Computed values

We ran r2SCAN+rVV10 on a neutral N-site vacancy (site 2 of 6) in ScGa2Al3N6 in Cm (calculated in a cell of 36 atoms) and found that its maximum local spin moment is 0.067 μ_B.

When MnCoSn2O6 in R3 is calculated with PBEsol (remark: not the ground state), the maximum local spin moment is 4.271 μ_B.

We ran SCAN on a neutral W vacancy (site 3 of 3) in W3MoS7Se in P3m1 (48-atom cell) and found that its maximum local spin moment is 0.025 μ_B.

We ran r2SCAN on NaMnO2 in P-1 and found that its maximum local spin moment is 3.659 μ_B. Measurements on NaMnO2 (P-1) find an ordered moment of 2.92 μB (for Mn, neutron powder diffraction).

We ran r2SCAN on NiCO3 in R-3c (remark: not the ground state) and found that its maximum local spin moment is 1.682 μ_B. Experiment gives it an ordered moment of 1.9 μB (for Ni, at 4.5 K, by neutron diffraction, on a powder).

We ran PBEsol on Sr2CrO4Cl in Pbcm and found that its maximum local spin moment is 0.700 μ_B.

We ran LAK on Ni2TiO4 in Fd-3m and found that its maximum local spin moment is 1.652 μ_B.

When a sheet of scacchite (MnCl2) in R-3m (1 layer) is calculated with PBEsol (remark: not the ground state), the maximum local spin moment is 4.376 μ_B.